When HfSTe in F4̄3m is calculated with DFT (PBEsol) (remark: without LO-TO splitting), the highest-frequency Γ mode without LO–TO splitting is 312 cm-1.
We ran DFT (PBEsol) on rock-salt CsF (remark: without LO-TO splitting) and found that its highest-frequency Γ mode without LO–TO splitting is 115 cm-1. As measured, CsF (Fm-3m) has a highest zone-centre phonon of 127 cm⁻¹ (film, far-infrared transmission).